Computed values

| crystal | symmetry | system | method | remark | volume [A^3/atom] | experiment |
|---|---|---|---|---|---|---|
| Hf6CrSn2 | P-62m | biaxially strained by +1.2% in the (10-10) plane | r2SCAN meta-GGA | - | 21.0 | - |
| ordered Hf0.75Ti0.25Fe2 | R3m | biaxially strained by +0.75% in the (10-10) plane | DFT (PBEsol) | doubtful | 13.4 | - |
| AlBiS2 | P2/c | - | PET-OMAD-S (machine-learned potential) | - | 21.6 | - |
| NiRu3Co2 | Amm2 | biaxially strained by +3% in the (100) plane | PET-OMat-S (machine-learned potential) | - | 12.8 | - |
| Pb2ZrSnO6 | P4mm | - | r2SCAN meta-GGA | - | 14.1 | - |
| CsSrCaO6Cl | R3 | - | DFT (PBEsol) | - | 15.2 | - |
| InSbSeTe2 | R3m | at 4 GPa | DFT-LDA | - | 26.1 | - |
| ordered Cd0.625Zn0.375S0.875Te0.125 | Cm | - | DFT (PBEsol) | - | 23.5 | - |
| Fe3Ni | P2/m | - | EAM (force field) | - | 11.7 | - |
| C18H16S2 | P2_1/c | at a pressure of 3 GPa | r2SCAN+rVV10 | - | 8.4 | C18H16S2 (P21/c) at ambient pressure: volume = 10.58 Å³/atom (300 K, diffraction) |
| coesite (SiO2) | - | biaxially strained by +1% in the (100) plane | Vashishta (force field) | - | 12.0 | unstrained SiO2 (C2/c): volume = 11.38 Å³/atom (diffraction) |
| Ga3Al3P4As2 | P3m1 | - | HSE06 hybrid DFT | - | 21.3 | - |